{"formula": "ordered GeS0.5Se0.5", "case": "2D slab, ε_biax = +1% in plane", "xc": "WC", "ionization energy [eV]": 4.7}
{"formula": "CaSO4", "sg": "F-43m", "case": "+2% uniaxial deformation along [111], cell otherwise fixed", "xc": "r2SCAN", "remark": "without LO-TO splitting", "highest-frequency Γ mode without LO–TO splitting [cm-1]": 1113, "lab value": "unstrained CaSO4 (Cmcm): highest zone-centre phonon 1160 cm⁻¹ (Raman)"}
{"formula": "ScCuO2", "sg": "P4/mmm", "xc": "AM05", "volume per atom [Å³ per atom]": 10, "lab value": "ScCuO2 (P63/mmc): volume 12.74 Å³/atom (290 K, diffraction)"}
{"formula": "1T-TiTe2", "xc": "PBE+D3(BJ)", "ΔHf [eV/atom]": -0.7, "lab value": "formation enthalpy -50.9 kcal/mol"}
{"formula": "rock-salt LiH", "case": "sheared by +3.6% between the [110] and [001] axes", "xc": "PBEsol", "lowest zone-centre optic mode frequency (negative when imaginary) [cm-1]": 627.3, "mean clamped-ion dielectric constant": 4.720, "direction-averaged n(0)": 2.172, "lab value": "unstrained LiH (Fm-3m): electronic permittivity 3.6 (low temperature), refractive index 1.9847 (at 589.2 nm, 298 K, prism refraction)"}
{"formula": "HgSn2", "sg": "Fm-3m", "xc": "PBEsol", "ΔHf [eV/atom]": 0.1}
{"formula": "1T-NbTe2", "sg": "P-3m1", "case": "(0001)-plane biaxial strain: +1.5%", "xc": "SCAN", "near-Fermi-level density of states (DOS, window half-width ≈ 0.2 eV) [states/eV per atom]": 0.617, "mean magnitude of the group velocity on the Fermi surface [10⁵ m/s]": 4.706}
{"formula": "Si2GeO6", "sg": "C2", "xc": "PBEsol", "low-frequency dielectric constant": 5}
{"formula": "Al3YLa2O9", "sg": "P-3m1", "xc": "SevenNet-l3i5 (machine-learned potential)", "remark": "without LO-TO splitting", "highest-frequency Γ mode without LO–TO splitting [cm-1]": 762}
{"formula": "Mo3TaS7Te", "sg": "Cm", "xc": "r2SCAN+rVV10", "near-Fermi-level density of states (DOS, window half-width ≈ 0.4 eV) [states/eV per atom]": 0.231}
{"formula": "BaSr2Nb3O9", "sg": "P4/mmm", "case": "+2.4% biaxial strain in the (110) plane", "xc": "PBE", "volume per atom [Å³ per atom]": 14}
{"formula": "Co7Cu", "sg": "P4/mmm", "xc": "MACE-MPA-0 (machine-learned potential)", "bulk modulus B0 [GPa]": 191}
{"formula": "AlGa3In2Sb6", "sg": "P3m1", "case": "sheared by +4.5% between the [1-100] and [11-20] axes", "xc": "PBE+D3(BJ)", "calculated band gap [eV]": 0.0}
{"formula": "NiPt3Si4", "sg": "Pm", "xc": "PBE", "unit-cell parameter a [Å]": 5.502, "lattice constant b [Å]": 3.572, "unit-cell parameter c [Å]": 5.942, "ρ_calc [g/cm³]": 10.75, "average nearest-neighbor distance [Å]": 2.390, "β angle of the conventional unit cell [deg]": 90.20}
{"formula": "NaLiS", "sg": "P63/mmc", "xc": "PBE", "lowest zone-centre optic mode frequency (negative when imaginary) [cm-1]": 100.8}
{"formula": "InTe", "sg": "R3m", "xc": "PBE+D3(BJ)", "unit-cell parameter a [Å]": 4.309, "unit-cell parameter c [Å]": 25.94, "ρ_calc [g/cm³]": 5.790, "average nearest-neighbor distance [Å]": 2.815, "smallest first-neighbour distance of tellurium [Å]": 2.850, "maximum first-shell Te–neighbour separation r_max [Å]": 2.854, "lab value": "InTe (tetragonal, I4/mcm): density 6.29 g/cm³"}